First-principles data

According to DFT-HSE06, P replacing S (PS) (3-fold site) in CoS2Cl2 (C2/m) (sublattice concentration 1/12) has a calculated width of the largest electronic gap close to EF of 0.991 eV, a calculated energy separation between the highest filled and lowest empty states of 0.991 eV, a net spin magnetization integrated over the cell of 1 μB and a max. atomic spin moment ms of 0.270 μB.
At the PBEsol+D3(BJ) level, In replacing Zn (InZn) (site 1 of 3) in ordered Mg0.4Zn0.6Se0.4Te0.6 (Cm) (sublattice concentration 1/9) (remark: doubtful: the moment doesn't fit the electron count, so bands are partly filled on this k-mesh) shows a calculated width of the largest electronic gap close to EF of 0.551 eV and a calculated energy separation between the highest filled and lowest empty states of 0.000 eV.
In experiments on CdTe (F-43m), the band gap is 1.44 eV (298 K). According to HSE06+SOC, cadmium telluride has a calculated width of the largest electronic gap close to EF of 1.282 eV and a calculated energy separation between the highest filled and lowest empty states of 1.282 eV.
According to DFT-PBEsol, a neutral Gd vacancy (site 2 of 4) in Sr3Gd4O9 (R3) (32-atom cell) has a calculated width of the largest electronic gap close to EF of 2.575 eV and a calculated energy separation between the highest filled and lowest empty states of 0.000 eV.
According to DFT-r2SCAN, S replacing O (SO) in SrZnC2O6 (R-3) (16.7% S-doped) has a calculated width of the largest electronic gap close to EF of 3.520 eV and a calculated energy separation between the highest filled and lowest empty states of 3.520 eV.
According to DD-r2SCANH, Rb3OI (Pm-3m) has a calculated width of the largest electronic gap close to EF of 3.239 eV and a calculated energy separation between the highest filled and lowest empty states of 3.239 eV.
According to DFT-HSE06, a neutral Cd self-interstitial (Cd_i) in ordered CdS0.875Se0.125 (R3m) (48 atoms/cell) has a calculated width of the largest electronic gap close to EF of 1.042 eV and a calculated energy separation between the highest filled and lowest empty states of 0.497 eV.
At the HISS level, C replacing N (CN) (site 6 of 6) in BaWN3 (P1) (8.33% C-doped) shows a calculated width of the largest electronic gap close to EF of 1.026 eV, a calculated energy separation between the highest filled and lowest empty states of 1.026 eV, a net spin magnetization integrated over the cell of 1 μB and a max. atomic spin moment ms of 0.156 μB.
According to DFT (LDA), Br replacing Se (BrSe) in RbLaSe2 (R-3m) (3.12% Br-doped) has a calculated width of the largest electronic gap close to EF of 1.858 eV and a calculated energy separation between the highest filled and lowest empty states of 0.000 eV.
At the optB88-vdW level, CdHg4As2I4 (P21) shows a calculated width of the largest electronic gap close to EF of 0.623 eV and a calculated energy separation between the highest filled and lowest empty states of 0.623 eV.
Measurements on UO3 (P-3m1) find a band gap of 2.26 eV (film, UV-vis spectroscopy). According to SCAN+rVV10, Cl replacing O (ClO) (2-fold site) in α-uranium(VI) oxide (P-3m1) (sublattice concentration 1/27) (remark: doubtful: the cells may differ in a second way, such as a distortion that only some of them made, so their differences needn't come from the stated change) has a calculated width of the largest electronic gap close to EF of 1.772 eV and a calculated energy separation between the highest filled and lowest empty states of 0.000 eV.
At the DFT-HSE06 level, a neutral Au monovacancy (VAu) in LaAuOS (Cmme) (32 atoms/cell) shows a calculated width of the largest electronic gap close to EF of 1.798 eV and a calculated energy separation between the highest filled and lowest empty states of 0.000 eV.